DFT results

* rhombohedral LaP<sub>2</sub>Zr in R-3m: a learned potential, Reuss's bound at 300 K, on a structure that the potential relaxed and DFT didn't Reuss bulk modulus at 300 K from a machine-learning interatomic potential 109.7 GPa
* CaScReH6 in F-43m: r2SCAN meta-GGA total magnetic moment per atom 0.0 Bohr magnetons per atom
* GaTeI in Pmn21: r2SCAN+rVV10 total magnetic moment per atom 0.0 Bohr magnetons per atom
* Na2PtH4 in I4/mmm: r2SCAN meta-GGA average volume per atom 13 Å^3/atom [measured: volume 13.49 Å³/atom (diffraction)]
* NiGaAl in F-43m: r2SCAN meta-GGA total magnetic moment per atom 0.0 Bohr magnetons per atom
* orthorhombic BGaO<sub>4</sub>Sn in Pnma: DD-r2SCANH with spin-orbit coupling calculated E<sub>gap</sub> 4.8 eV
* cubic Cl<sub>6</sub>Cs<sub>2</sub>LiSb in Fm-3m: r2SCAN+rVV10 total magnetic moment per atom 0.0 Bohr magnetons per atom
* tetragonal antimony oxybromide in P4/nmm: r2SCAN meta-GGA average electron effective mass 0.37 m0
* rhombohedral O<sub>6</sub>TeTl<sub>2</sub>W in R3m: r2SCAN+rVV10 total magnetic moment per atom 0.0 Bohr magnetons per atom
* monoclinic Cu<sub>3</sub>NaSe<sub>2</sub> in C2/m, temperature: 300, doping: 18: a constant relaxation time in r2SCAN with spin-orbit coupling thermoelectric power from the band structure alone at an electron density of 10¹⁸ cm⁻³ and 300 K -155 μV/K
* hexagonal cesium fluoride in P6<sub>3</sub>/mmc, temperature: 300: PET-OMAD, anharmonic (SCPH) (on a structure that the potential relaxed and DFT didn't) lowest static phonon frequency in the supercell at 300 K (SCPH, machine-learned potential) 15 cm^-1, static-limit frequency of the lowest-lying mode that doubles the unit cell, from SCPH at 300 K with a machine-learned force field 15 cm^-1, σ^A(300 K) from SCPH using an ML potential 0.44, vibrational free energy at 300 K from SCPH with a machine-learned potential -64.6 meV per atom, onset temperature of phonon stability (SCPH, ML potential) 0.0 K
* tetragonal BBeO<sub>4</sub>Y in I-4: r2SCAN meta-GGA total magnetic moment per atom 0.0 Bohr magnetons per atom
* tetragonal Pt<sub>3</sub>Zr in I4/mmm: r2SCAN meta-GGA calculated density 17.14 g cm⁻³, E<sub>coh</sub> 6.73 eV per atom, electronic DOS g(E<sub>F</sub>) 0.388 per eV per atom
* orthorhombic Li<sub>4</sub>N<sub>4</sub>WZn in Pmmn: r2SCAN meta-GGA ΔH<sub>f</sub> -0.8 eV per atom
* tetragonal O<sub>4</sub>Ra<sub>2</sub>Sn in I4/mmm: r2SCAN meta-GGA total magnetic moment per atom 0.0 Bohr magnetons per atom
* cubic CaRaSr<sub>2</sub> in Fm-3m: PBEsol with the coupling to phonons electronic specific heat coefficient γ 8.55 mJ/(mol K²)
* cubic SbZr<sub>3</sub> in Pm-3n: r2SCAN meta-GGA average volume per atom 22 Å^3/atom
* orthorhombic rubidium hydride in Cmcm, gap: G0W0: the Bethe-Salpeter equation (on r2SCAN's bands, from G0W0's gap) calculated excitation energy of the lowest bright exciton (using the G0W0 quasiparticle gap) 4.74 eV
* hexagonal GeNi<sub>3</sub>Te<sub>2</sub> in P6<sub>3</sub>/mmc: r2SCAN+rVV10 ΔH<sub>f</sub> -0.3 eV per atom
* CsCl-type strontia: HSE06 hybrid DFT total magnetic moment per atom 0.0 Bohr magnetons per atom
* monoclinic AgO<sub>6</sub>Te<sub>2</sub>Y in P2<sub>1</sub>/c, temperature: 300: Boltzmann equation in PET-MAD, on a structure that the potential relaxed and DFT didn't κ<sub>C</sub>/(κ<sub>P</sub> + κ<sub>C</sub>) at 300 K (phonon BTE, ML potential) 41 %, 4ph share of the total scattering rate of heat-carrying phonons at 300 K (phonon BTE with an ML potential) 18 %, phonon mean free path at 50% cumulative lattice thermal conductivity at 300 K (BTE, machine-learning potential) 1.2 nm
* monoclinic As<sub>2</sub>I<sub>2</sub>Sb<sub>2</sub>Se<sub>5</sub> in C2: HSE06 hybrid DFT calculated E<sub>gap</sub> 1.6 eV
* cubic Pd<sub>3</sub>PtSc<sub>4</sub> in Im-3m: DFT (PBEsol) average volume per atom 17 Å^3/atom
* Ti3Ta2Mo2Zn in P4/mmm: linear response in PBEsol electron-phonon coupling parameter λ<sub>el</sub>-ph 0.98
* rhombohedral RbScTe<sub>2</sub> in R-3m: r2SCAN+rVV10 total magnetic moment per atom 0.0 Bohr magnetons per atom
* rhombohedral BeGa<sub>2</sub>O<sub>4</sub> in R-3: r2SCAN meta-GGA average volume per atom 11 Å^3/atom
* BaPtIn2 in Cmcm: r2SCAN meta-GGA width of the energy window where the principal components of Re ε differ in sign 0.00 eV, C* 3, CIELAB lightness 77, CIELAB a* 2, color coordinate b* 2, lowest plasma energy ħω_p over all polarisations 3.47 eV
* monoclinic CsPbPd in P2<sub>1</sub>/m: DFT (PBEsol) calculated density 7.19 g cm⁻³, electronic DOS g(E<sub>F</sub>) 0.28 per eV per atom
* monoclinic As<sub>4</sub>Ba<sub>2</sub>Cd<sub>2</sub>Sr in C2/m: r2SCAN+rVV10 total magnetic moment per atom 0.0 Bohr magnetons per atom
* KPd2As2 in P4/mmm: the learned potential PET-MAD, at its own relaxed structure and not DFT's V<sub>0</sub> (MLIP-relaxed structure) 22.48 Å^3/atom, MLFF-predicted E<sub>form</sub> after MLFF relaxation -0.475 eV per atom, MLIP energy above competing phases (MLIP-relaxed structures) 70 meV per atom
* rhombohedral AgAs<sub>2</sub>Cd<sub>4</sub>Rb in R-3m: r2SCAN meta-GGA ΔH<sub>f</sub> -0.3 eV per atom
* monoclinic AuITe in P2<sub>1</sub>/c: HSE06 hybrid DFT calculated minimum direct band gap 1.21 eV [measured: optical gap 0.9 eV (approximate value, spectral reflectance)]